Simulation summary

Formula	Space group	System	Functional	Remark	Static dielectric constant	experiment
zircon-type scandium vanadate	I4_1/amd	-	DFT (r2SCAN)	-	17.6	-
Mg1 N4 Sc2 Zr1	I-42m	-	r²SCAN+D3(BJ)-ATM	-	11.5	-
Cd1 Mg2 S5 Zn2	I-4m2	under biaxial strain of +1.5% in the (001) plane	DFT (r2SCAN)	-	7.9	-
Al4 Cd1 Mg1 O8	F-43m	-	DFT (PBEsol)	-	8.9	-
CuNb3O8	C2/c	-	DFT (PBEsol)	doubtful	43.8	-
AgCNS	R3m	+1.5% uniaxial strain along [1-100]	DFT (r2SCAN)	-	6.3	-
Ga1 In1 Se4 Zn1	I-4	-	DFT (PBEsol)	doubtful	11.6	-
Mg3Zn2S5	C2/m	-	DFT (PBEsol)	-	34.7	-
Ca1 Mg1 Ra2 Se4	P2/m	constrained to the Ba2MgCaSe4 lattice	DFT (r2SCAN)	-	14.7	-
AgCu2VSe4	P-42m	-	DFT (PBEsol)	doubtful	8.8	-
Al6 O12 W1	R-3	-	DFT (r2SCAN)	-	20.6	-
calcium metavanadate (CaV2O6)	C2/m	-4.5% biaxial strain in (001), no Poisson relaxation	DFT (r2SCAN)	-	9.8	unstrained CaV2O6 (monoclinic, C2/m): static permittivity = 10.2 (ceramic, microwave frequency, 95.5% dense)
enargite-type copper thiophosphate	-	-	DFT (PBEsol)	doubtful	11.4	-
La1 Na2 S3 Sc1 Se1	Pm	under biaxial strain of -1% in the (010) plane	DFT (r2SCAN)	-	16.6	-
Al1 Lu1 O6 W1	P312	-	DFT (PBEsol)	-	23.7	-
calcium metagermanate perovskite	Pnma	-	DFT (PBEsol)	-	19.3	static permittivity = 25 (perovskite, approximate, decompressed high-pressure phase, infrared reflectivity)
In1 K1 O2	P6_3/mmc	-	DFT (r2SCAN)	-	9.5	-
strontium hafnate (SrHfO3)	C2/m	-	DFT (r2SCAN)	-	12.3	SrHfO3 (orthorhombic perovskite, Pnma): static permittivity = 26.2 (300 K, parallel-plate capacitance)
Bi1 O8 Sb1 V2	P2	-	DFT (r2SCAN)	-	25.1	-
BaPbSn2F8	Imm2	-	DFT (PBEsol)	-	19.5	-
Cs3 H8 Pd2 Rb1	P-4	-	DFT (PBEsol)	-	6.3	-
Al1 Ga1 O8 P2	C2	-	DFT (PBEsol)	-	4.4	-
Be4 C1 N8 Si3	C2	-3.6% [001] uniaxial strain, lateral dimensions fixed	DFT (r2SCAN)	-	8.2	-
Au1 Ba2 P1	Fm-3m	-	DFT (r2SCAN)	-	32.7	-
InGa3P4	P3m1	-3.6% biaxial strain in the (10-10) plane	DFT (r2SCAN)	doubtful	11.1	-
Hf1 O8 Sn3	P-4m2	-1.5% [001] uniaxial strain, lateral dimensions fixed	DFT (r2SCAN)	-	9.4	-
MgCdZn2S4	Amm2	-	DFT (PBEsol)	-	8.2	-
Cs1 O6 Ta1 Te1	P312	-	DFT (r2SCAN)	-	8.7	-
CsK3Cl4	Cmmm	-	r²SCAN+D3(BJ)	-	5.1	-
As1 Rb1 S2	Cc	under biaxial strain of +1% in the (010) plane	DFT (PBEsol)	-	8.0	-
ZrNb3O6	R-3	-	DFT (PBEsol)	doubtful	15.2	-
Ga1 Ge1 Li1 S3 Se1	P1	-	DFT (PBEsol)	-	8.6	-